| Crystal | Symmetry | observed | Method | Remark | Result |
|---|---|---|---|---|---|
| NiRhO(PO4) | C2/c | - | r2SCAN+U | - | maximum local magnetic moment 1.69 Bohr magnetons; magnetic polarization J 0.00 T; energy of the lowest non-ferromagnetic order relative to the ferromagnetic state -7 meV per magnetic atom |
| Ca2Fe7O11 | P-1 | - | r2SCAN+U | - | maximum local magnetic moment 3.88 Bohr magnetons; magnetic polarization J 0.00 T; energy of the lowest non-ferromagnetic order relative to the ferromagnetic state -82 meV per magnetic atom |
| UB9 | R-3m, rhombohedral | - | DFT-PBE | - | maximum local magnetic moment 1.38 Bohr magnetons; magnetic polarization J 0.00 T; Fermi-level spin polarization magnitude 0.0 %; energy of the lowest non-ferromagnetic order relative to the ferromagnetic state -25 meV per magnetic atom |
| Mo2Sc3K5S10 | C2/m, monoclinic | - | DFT-r2SCAN | - | maximum local magnetic moment 1.83 Bohr magnetons; magnetic polarization J 0.00 T; energy of the lowest non-ferromagnetic order relative to the ferromagnetic state -172 meV per magnetic atom |
| Cr4YP2 | P42/mnm, tetragonal | - | DFT-r2SCAN | - | maximum local magnetic moment 2.76 Bohr magnetons; magnetic polarization J 0.00 T; Fermi-level spin polarization magnitude 0.0 %; energy of the lowest non-ferromagnetic order relative to the ferromagnetic state -314 meV per magnetic atom |
| Ba7Mn16P16 | P4/mmm | - | DFT-r2SCAN | - | maximum local magnetic moment 3.72 Bohr magnetons; magnetic polarization J 0.00 T; energy of the lowest non-ferromagnetic order relative to the ferromagnetic state -478 meV per magnetic atom |
| RuFeY2O7 | Imma, orthorhombic | - | r2SCAN+U | - | maximum local magnetic moment 3.95 Bohr magnetons; magnetic polarization J 0.18 T; Fermi-level spin polarization magnitude 100 %; energy of the lowest non-ferromagnetic order relative to the ferromagnetic state -150 meV per magnetic atom |
| Pt3CoO6 | Cmmm, orthorhombic | - | DFT-HSE06 | - | maximum local magnetic moment 2.68 Bohr magnetons; magnetic polarization J 0.00 T; energy of the lowest non-ferromagnetic order relative to the ferromagnetic state 0.0 meV per magnetic atom |
| CuAgLi2F6 | R-3, rhombohedral | - | DFT-r2SCAN | - | maximum local magnetic moment 1.10 Bohr magnetons; magnetic polarization J 0.00 T; energy of the lowest non-ferromagnetic order relative to the ferromagnetic state -4 meV per magnetic atom |
| 1T-manganese diselenide | - | MnSe2 (P-3m1): saturation moment per atom 1.3 μB (monolayer, film, approximate, MBE-grown on GaSe-seeded GaAs); MnSe2 (pyrite, Pa-3): ordered moment 5 μB (for Mn) | DFT-r2SCAN | the magnetic order is undecided | maximum local magnetic moment 3.31 Bohr magnetons; magnetic polarization J 0.53 T; Fermi-level spin polarization magnitude 98 %; energy of the lowest non-ferromagnetic order relative to the ferromagnetic state 4 meV per magnetic atom |
| MoSc2PtO6 | Cmmm, orthorhombic | - | DFT-r2SCAN | - | maximum local magnetic moment 1.26 Bohr magnetons; magnetic polarization J 0.00 T; energy of the lowest non-ferromagnetic order relative to the ferromagnetic state -2 meV per magnetic atom |
| PtMnO3 | R-3, rhombohedral | - | DFT-r2SCAN | - | maximum local magnetic moment 3.98 Bohr magnetons; magnetic polarization J 0.00 T; energy of the lowest non-ferromagnetic order relative to the ferromagnetic state -37 meV per magnetic atom |
| CoNiLiO3 | C2/m, monoclinic | - | r2SCAN+U | - | maximum local magnetic moment 1.65 Bohr magnetons; magnetic polarization J 0.00 T; energy of the lowest non-ferromagnetic order relative to the ferromagnetic state -80 meV per magnetic atom |
| Bi2Yb2Na2F | I4/mmm, tetragonal | - | DFT-r2SCAN | - | maximum local magnetic moment 0.29 Bohr magnetons; magnetic polarization J 0.00 T; Fermi-level spin polarization magnitude 0.0 %; energy of the lowest non-ferromagnetic order relative to the ferromagnetic state -1 meV per magnetic atom |
| manganese(II) fluoride (MnF2) | P-31m, trigonal | MnF2 (rutile, P42/mnm): ordered moment 5 μB (for Mn) | r2SCAN+U | - | maximum local magnetic moment 4.30 Bohr magnetons; magnetic polarization J 0.50 T; energy of the lowest non-ferromagnetic order relative to the ferromagnetic state -20.6 meV per magnetic atom |
| NbUO4Cl2 | P-1, triclinic | - | r2SCAN+rVV10 | - | maximum local magnetic moment 0.81 Bohr magnetons; magnetic polarization J 0.00 T; energy of the lowest non-ferromagnetic order relative to the ferromagnetic state -1 meV per magnetic atom |
| Ni2CaBa2Tl2O8 | I4/mmm, tetragonal | - | DFT-r2SCAN | - | maximum local magnetic moment 0.61 Bohr magnetons; magnetic polarization J 0.07 T; Fermi-level spin polarization magnitude 10 %; energy of the lowest non-ferromagnetic order relative to the ferromagnetic state 0.0 meV per magnetic atom |
| monoclinic strontium iron tungstate | - | ordered moment 3.86 μB (for Fe, 10 K, neutron powder diffraction) | DFT-PBE | - | maximum local magnetic moment 3.48 Bohr magnetons; magnetic polarization J 0.37 T; Fermi-level spin polarization magnitude 100 %; energy of the lowest non-ferromagnetic order relative to the ferromagnetic state 71 meV per magnetic atom |
| TiMnNa2S4 | P2/m, monoclinic | - | DFT-r2SCAN | the magnetic order is undecided | maximum local magnetic moment 4.18 Bohr magnetons; magnetic polarization J 0.39 T; Fermi-level spin polarization magnitude 100 %; energy of the lowest non-ferromagnetic order relative to the ferromagnetic state 3 meV per magnetic atom |
| Ir4GdB | Cmmm, orthorhombic | - | DFT-r2SCAN | - | maximum local magnetic moment 7.02 Bohr magnetons; magnetic polarization J 0.88 T; Fermi-level spin polarization magnitude 7 %; energy of the lowest non-ferromagnetic order relative to the ferromagnetic state 6 meV per magnetic atom |
| MgNi2TeO6 | R3 | - | r2SCAN+U | - | maximum local magnetic moment 1.69 Bohr magnetons; magnetic polarization J 0.00 T; energy of the lowest non-ferromagnetic order relative to the ferromagnetic state -13 meV per magnetic atom |
| Be2Fe | Fd-3m, cubic | Be2Fe (P63/mmc): saturation moment per atom 0.6467 μB (5 K, magnetization) | DFT-r2SCAN | - | maximum local magnetic moment 2.44 Bohr magnetons; magnetic polarization J 0.98 T; Fermi-level spin polarization magnitude 36 %; energy of the lowest non-ferromagnetic order relative to the ferromagnetic state 109 meV per magnetic atom |
| WTiO4 | P21/c, monoclinic | - | DFT-r2SCAN | - | maximum local magnetic moment 0.54 Bohr magnetons; magnetic polarization J 0.00 T; Fermi-level spin polarization magnitude 0.0 %; energy of the lowest non-ferromagnetic order relative to the ferromagnetic state -11 meV per magnetic atom |
| MnScSb2O6 | P-1 | - | r2SCAN+rVV10 | - | maximum local magnetic moment 3.23 Bohr magnetons; magnetic polarization J 0.00 T; energy of the lowest non-ferromagnetic order relative to the ferromagnetic state -12 meV per magnetic atom |